Calculated properties

| compound | symmetry | method | remark | result | observed |
|---|---|---|---|---|---|
| wurtzite cadmium(II) telluride | P6₃mc | GGA-PBEsol | without LO-TO splitting | highest Γ-point phonon frequency 145 1/cm | CdTe (F-43m): highest zone-centre phonon 141 cm⁻¹ (Raman scattering) |
| Ti2VB6 | R-3m | GGA-PBEsol | - | bulk modulus 276 GPa | - |
| tetragonal NbVMo | I4mm | SevenNet-l3i5 (machine-learned potential) | - | modulus of rigidity (Hill average) 28.74 GPa; E_VRH 82.01 GPa; C11 234.5 GPa; C12 151.2 GPa; C13 166.5 GPa; C33 243.5 GPa | NbVMo (alloy, Im-3m): shear modulus 61.1 GPa (Hill average of constants from in-situ neutron diffraction), Young's modulus 167.9 GPa (Hill average of constants from in-situ neutron diffraction) |
| B1 lithium hydride | - | HSE06@PBE | - | computed E_gap 4.0 eV | - |
| cubic LiPd₂Sn | Fm3̄m | PET-OMAD-S (machine-learned potential) | without LO-TO splitting | highest Γ-point phonon frequency 358 1/cm | - |
| trigonal ScGaN₂ | P3m1 | r²SCAN | - | mh* (harmonic average over directions) 2.446 mₑ | - |
| tetragonal Cd₂ZnSeTe₂ | I4̄m2 | r²SCAN | - | electron effective mass m* 0.10 mₑ | - |
| wurtzite cadmium monosulfide | - | GGA-PBEsol | - | softest optical mode frequency at q = 0 (negative if unstable) 41.41 1/cm; lattice thermal conductivity at 300 K, averaged over x, y and z 14.07 W/m·K; lattice thermal conductivity perpendicular to the c axis at 300 K 13.88 W/m·K; phonon thermal conductivity along the c-axis at 300 K 14.44 W/m·K; directionally averaged lattice thermal conductivity at 300 K without isotope scattering 14.82 W/m·K | thermal conductivity 0.2 W/(cm K) (300 K), thermal conductivity 14 W/(m K) (greenockite, in the basal plane), thermal conductivity 0.2 W/(cm K), or 20 W/(m K) (wurtzite, along c) |